First-principles data

## SnHg3S4 (P-43m), +2% biaxial strain in the (001) plane
HSE results
remark: doubtful
direction-averaged hole mass m_h (harmonic mean): 1.054 m₀

## dicalcium germanate (I4/mmm), at a pressure of 16 GPa
GGA-PBEsol results
volume per atom: 10.7 Å³ per atom
lab value: Ca2GeO4 (Pnma) at ambient pressure: volume = 14.46 Å³/atom (295 K, diffraction)

## Ta6WMo (Pmmm)
TASK results
DOS within ~0.4 eV of E_F: 0.995 states/eV per atom

## WSn3S6Se2 (Pm)
r2SCAN+rVV10 results
computed VBM–CBM gap: 0.00 eV

## Nb3Hf2Ta3C8 (P2/m)
vdW-DF2 results
remark: doubtful: it includes the strain energy of another functional's geometry
formation energy per atom: -0.64 eV per atom

## MgHg5S2Te4 (P3m1), +2.4% biaxial strain in the (0001) plane, other dimensions held
PET-MAD-S 1.6+D3(BJ) (machine-learned potential) results
E(ε) − E(0): 10.33 meV atom⁻¹
direction-averaged in-plane stress σ_ip (positive for tension): 2.086 GPa

## C2H8MnN2O4Te2 (P2_1/c), at a pressure of 8 GPa
rVV10 results
computed VBM–CBM gap: 0.93 eV

## Mn2Pd3Ni3 (Pmmm)
r²SCAN results
remark: without LO-TO splitting
highest phonon wavenumber at q = 0 (without LO–TO splitting): 255 cm^-1

## Zr2VNiGe2 (P-4m2)
DFT-LDA results
formation energy per atom: -0.70 eV per atom

## KSbSe2 (P4/mbm)
MS1 results
formation energy per atom: -0.46 eV per atom

## CoAu2SnIn (P3m1), ferromagnetic (0001) planes stacked antiferromagnetically
GGA-PBEsol results
magnetization M: 0.00 Bohr magnetons per atom

## MgCdTe2 (P-4m2)
WC results
direction-averaged hole mass m_h (harmonic mean): 0.302 m₀
Voigt–Reuss–Hill shear modulus: 12.02 GPa
Young's modulus (Voigt–Reuss–Hill average): 32.78 GPa
C11: 59.90 GPa
C12: 25.69 GPa

## L10 TiIr, uniaxial strain ε = -0.8% along [110]
SevenNet-0 (machine-learned potential) results
E(ε) − E(0): 0.372 meV atom⁻¹
axial stress under uniaxial loading (tensile positive): -1.002 GPa

## Sc3Hf2N4 (R-3m), uniaxial strain ε = -1% along [0001]
r²SCAN results
cell parameter a: 3.203 angstrom
unit-cell parameter c: 38.98 angstrom
mass per unit volume: 7.881 g/cm^3
average nearest-neighbor distance ⟨d_NN⟩: 2.238 angstrom
minimum first-shell distance around Sc: 2.221 angstrom
longest Sc–X distance (X = first-shell neighbor): 2.258 angstrom

## Na3CrH6 (C2/m), -1% biaxial strain in the (001) plane
DFT-LDA results
computed VBM–CBM gap: 1.43 eV

## NbAuAl (P63/mmc)
PET-MAD-S 1.6 (machine-learned potential) results
remark: without LO-TO splitting
highest phonon wavenumber at q = 0 (without LO–TO splitting): 319 cm^-1